Benchmark for C5H5AuClOP (Fdd2)

Volume
- calculated, r2SCAN+rVV10: 12.29 Å³/atom
- expt.: 12.69 Å³/atom (103 K, diffraction)